Simulation summary

ScAuSTe (Pmm2) by PBEsol → ρ_calc 7.521 g/cm3, average distance from each atom to its closest neighbor 2.541 Å, unit-cell parameter a 4.113 Å, lattice constant b 4.620 Å, c lattice constant 4.666 Å, average distance from the Au site to its 2 nearest neighbors 2.510 Å
rock salt CdO by PBE → average volume per atom 13.5 Å3/atom [observed: volume = 12.94 Å³/atom (diffraction)]